DFT results

r2SCAN+D3 run on Y211 (Pnma) (remark: in its own antiferromagnetic order) finished: net magnetic moment = 0.00 μB/atom
vdW-DF-cx run on BaV2O6·H2O (P212121) finished: formation energy = -2.29 eV/atom
BEEF-vdW run on Pb2V2O5(SeO3)2 (P-1) finished: calculated band gap = 2.49 eV; vs experiment: Pb2V2O5(SeO3)2 (triclinic): band gap 2.39 eV
PBE0 run on Ta4AlC3 MAX phase finished: isotropic shear modulus = 165 GPa, isotropic Young's modulus = 408 GPa, isotropic Poisson's ratio = 0.238, elastic constant C11 = 508 GPa, elastic constant C12 = 153 GPa, elastic constant C13 = 136 GPa; vs experiment: shear modulus 132 GPa (β, 413 MAX phase), Young's modulus 324 GPa (β, 413 MAX phase), Poisson's ratio 0.23 (β)
r2SCANh run on Sr2CuO2Cl2 (I4/mmm) finished: spin moment of Cu = 0.62 μB; vs experiment: ordered moment 0.34 μB (for Cu, neutron scattering)
vdW-DF3-opt2 run on dicalcium cuprate (Immm) finished: spin moment of Cu = 0.23 μB; vs experiment: ordered moment 0.1 μB (for Cu, approximate value)
r2SCAN+D3 run on B2 MgAg finished: bulk modulus = 76 GPa; vs experiment: bulk modulus 66.2 GPa (beta', single crystal, 250 K, from single-crystal elastic constants)
rev-vdW-DF2 run on wurtzite-derived Zn2PN3 finished: volume = 10.6 Å³/atom
MS2 run on rock-salt LaN (Fm-3m) finished: longitudinal speed of sound = 5.72 km/s, transverse speed of sound = 3.22 km/s, Debye temperature = 405 K; vs experiment: Debye temperature 300 K (calorimetric)
BLYP run on Heusler Ru2MnSi (remark: in its own antiferromagnetic order) finished: net magnetic moment = 0.00 μB/atom
vdW-DF-cx run on lithium tungstate (R-3) finished: volume = 13.9 Å³/atom; vs experiment: volume 13.61 Å³/atom (diffraction)
BLYP run on BeAlSiO4(OH) (P21/c) finished: formation energy = -2.67 eV/atom; vs experiment: formation enthalpy -2533 kJ/mol (euclase, 298 K)
r2SCAN+rVV10 run on chalcopyrite cadmium tin arsenide finished: isotropic shear modulus = 25.3 GPa, isotropic Young's modulus = 66.3 GPa, isotropic Poisson's ratio = 0.309, elastic constant C11 = 79.6 GPa, elastic constant C12 = 46.8 GPa, elastic constant C13 = 47.4 GPa; vs experiment: Young's modulus 75.3 GPa
HISS run on KTaO3 (Pm-3m), on the r2SCAN structure finished: calculated band gap = 4.33 eV; vs experiment: band gap 3.5 eV (powder, diffuse reflectance)
r2SCAN+rVV10 run on half-Heusler ZrCoSb finished: bulk modulus = 150 GPa; vs experiment: bulk modulus 135 GPa
HSE06+D3 run on cobalt antimonate (P42/mnm) (remark: D3 may have made this false) finished: formation energy = -1.54 eV/atom
LDA run on spinel cadmium chromite finished: calculated band gap = 1.02 eV
CAM-B3LYP run on tetragonal scheelite bismuth vanadate, with r2SCAN cell and atomic positions finished: calculated band gap = 6.17 eV
PBE+D3 run on calcium tetraborate (P21/c) finished: formation energy = -2.64 eV/atom; vs experiment: formation enthalpy -3360.3 kJ/mol, or -2.9023 eV/atom (single crystal, 298 K)
AM05 run on K3SmGa3B12S12I (P6322) finished: lattice constant a = 13.010 Å, lattice constant c = 9.225 Å; vs experiment: a = 12.921, c = 9.318 Å (293 K, diffraction)
BLYP run on orthorhombic zinc germanium nitride (Pna21) finished: lattice constant a = 5.575 Å, lattice constant b = 6.567 Å, lattice constant c = 5.311 Å; vs experiment: a = 5.45 Å (powder, neutron diffraction, on the paper's own axes)
BEEF-vdW run on B2 nickel monoaluminide finished: elastic constant C33 = 205 GPa, elastic constant C44 = 115 GPa, elastic constant C66 = 115 GPa; vs experiment: C44 116.8 GPa (single crystal)
LAK run on sodium chloride finished: volume = 21.4 Å³/atom; vs experiment: volume 22.42 Å³/atom (295 K, diffraction)
r2SCAN+D3 run on gray tin (tin) finished: isotropic shear modulus = 26.1 GPa, isotropic Young's modulus = 65.6 GPa, isotropic Poisson's ratio = 0.254, elastic constant C11 = 68.5 GPa, elastic constant C12 = 32.4 GPa, elastic constant C13 = 32.4 GPa; vs experiment: C11 69 GPa (gray tin, 300 K), C12 29.3 GPa (inelastic neutron scattering); Sn (beta (white tin), I41/amd): Poisson's ratio 0.33; Sn (tetragonal, I41/amd): shear modulus 18.4 GPa; Sn (β, I41/amd): Young's modulus 49.9 GPa (293 K)
optB88-vdW run on AgAuTe4 (P2/c) finished: lattice constant a = 9.040 Å, lattice constant b = 4.510 Å, lattice constant c = 10.313 Å, cell angle β = 124.25 degrees; vs experiment: b = 4.478 Å (X-ray structure refinement, on the paper's own axes)
SCAN run on scandium aluminate perovskite (Pnma) finished: volume = 9.2 Å³/atom; vs experiment: volume 9.30 Å³/atom (293 K, diffraction)
PBEsol run on cobalt gallate (Imma) finished: volume = 10.1 Å³/atom
vdW-DF3-opt2 run on cubic praseodymium dihydride finished: formation energy = -0.67 eV/atom; vs experiment: formation enthalpy -200 kJ/mol, or -0.691 eV/atom (single crystal, 298 K)
r2SCAN, corrected for spin-orbit coupling run on honeycomb lithium iridate finished: formation energy = -1.56 eV/atom
G0W0 from r2SCAN, plus r2SCAN's shift by spin-orbit coupling run on beta-gallium(II) sulfide, using the r2SCAN-rVV10 relaxed structure finished: calculated band gap = 2.76 eV; vs experiment: band gap 2.5 eV
r²SCAN run on antifluorite magnesium stannide finished: volume = 25.8 Å³/atom; vs experiment: volume 25.80 Å³/atom (diffraction)
HSE06 run on ScSI (Pmmn), using the r2SCAN-rVV10 relaxed structure finished: calculated band gap = 2.64 eV